First-principles data

[DFT-PBEsol] SnS2 (I-42d, No. 122): highest zone-centre vibration of the computed cell = 358.6 cm⁻¹
[DFT-r2SCAN] ordered Zr0.5Ti0.5VN (Pm, No. 6): mean distance from the V site to its 3 nearest neighbours = 2.020 Å
[AM05] Fr2LuAgI3Br3 (Fmm2, No. 42): hole mass (harmonic mean over directions) = 0.571 m_e
[r2SCAN+D3(BJ)] InGaO3 (Cmc21): lowest optical phonon at the zone centre (negative if imaginary) = 73.06 cm⁻¹
[DFT-PBEsol] LaPt4Al3 (R-3m, No. 166), (11-20) biaxial strain, ε = +0.75%: volume = 17.5 Å³/atom
[r2SCAN+SOC] SrPb5S6 (C2/m, No. 12): calculated band gap = 0.83 eV
[Stillinger-Weber (force field)] Zn3SeTeS (Cc, No. 9): volume = 23.8 Å³/atom
[DFT-PBEsol] Rb2NaTa3O9 (P-3m1, No. 164): lowest optical phonon at the zone centre (negative if imaginary) = -62.24 cm⁻¹, mean electronic relative permittivity = 5.557, long-wavelength refractive index (mean over directions) = 2.357, birefringence (extraordinary less ordinary index) = -0.002
[DFT-PBEsol] NaLiZnSe2 (P3m1, No. 156): elastic constant C13 = 17.63 GPa, elastic constant C33 = 52.54 GPa, elastic constant C44 = 16.79 GPa, Poisson's ratio (Hill average) = 0.264, longitudinal speed of sound in a polycrystal = 3.918 km/s, transverse speed of sound in a polycrystal = 2.219 km/s
[r2SCAN+rVV10] Zr2TiC3 (I4/mmm): formation energy = -0.99 eV/atom
[DFT-HSE06] PdPtAu2Cu2In2 (C222): density of states within about 0.4 eV of the Fermi level = 0.282 states/eV per atom
[MGGAC] ordered Ga0.5In0.5S (R3m, No. 160): calculated band gap = 1.03 eV
[HSE06+D3(BJ)] GeScSbSe (P3m1): formation energy = -0.63 eV/atom
[DFT-HSE06] Hg2MgSSe2 (P3m1, No. 156): formation energy = -0.68 eV/atom
[optB88-vdW] LaAg5 (P6/mmm, No. 191) (remark: without LO-TO splitting): highest zone-center phonon frequency = 216 cm-1
[DFT-HSE06] Cu2HgSnS2Te2 (Fmm2, No. 42) (remark: doubtful): calculated band gap = 0.37 eV
[optPBE-vdW] InCuSe2 (R-3m, No. 166), keeping the YCuSe2 lattice (remark: without LO-TO splitting): highest zone-center phonon frequency = 269 cm-1; vs measured: unstrained InCuSe2 (I-42d): highest zone-centre phonon 212 cm⁻¹ (unpolarised far-infrared reflectivity)
[DFT-HSE06] Cs2PdH4 (P42/mnm, No. 136): calculated band gap = 4.19 eV
[r2SCAN+rVV10] Ti3S2Te4 (P3m1, No. 156), external pressure of 2 GPa: lowest optical phonon at the zone centre (negative if imaginary) = 27.05 cm⁻¹
[PET-OMAD-S+D3(BJ) (machine-learned potential)] Na2YBiTe4 (P2/m, No. 10), +2% (100) biaxial strain, out-of-plane dimension fixed: energy relative to the unstrained cell = 5.176 meV/atom, mean in-plane stress, positive in tension = 1.331 GPa
[DFT-r2SCAN] Pb6ZnS2Se5 (R3m) (remark: without LO-TO splitting): highest zone-center phonon frequency = 255 cm-1
[rVV10] C4BiSbO6 (Cm): bulk modulus = 44 GPa
[DFT-r2SCAN] MgYPd4 (F-43m, No. 216): volume = 17.7 Å³/atom
[DFT-PBEsol] MoZr2Se3Te3 (Cm, No. 8) (remark: not the ground state; doubtful: it includes the strain energy of another functional's geometry): formation energy = -0.74 eV/atom
[DFT-HSE06] YPd5Ga (P4/mmm, No. 123), keeping the YPd5Si lattice: calculated band gap = 0.00 eV
[DFT (LDA)] ordered Ti2Sn0.5Ge0.5AsTe2 (I-42m, No. 121): density of states within about 0.4 eV of the Fermi level = 0.569 states/eV per atom
[DFT-HSE06] YScSn2 (Amm2, No. 38) (remark: without LO-TO splitting): highest zone-center phonon frequency = 205 cm-1
[MS2] CaIn2Te4 (I4/m, No. 87): calculated band gap = 1.40 eV
[TM] CdAlB4 (P6/mmm, No. 191): density of states within about 0.2 eV of the Fermi level = 0.145 states/eV per atom
[TASK] ordered Sn0.5Ge0.5S0.75Se0.25 (Cm, No. 8): calculated band gap = 0.31 eV
[DFT-HSE06] MgSe (P21/m, No. 11), external pressure of 1.5 GPa: calculated band gap = 2.71 eV; vs measured: MgSe (zinc blende, F-43m) at ambient pressure: band gap 4.05 eV (300 K)
[DFT-r2SCAN] RbInO2 (R-3m, No. 166) (remark: doubtful): hole mass (harmonic mean over directions) = 1.365 m_e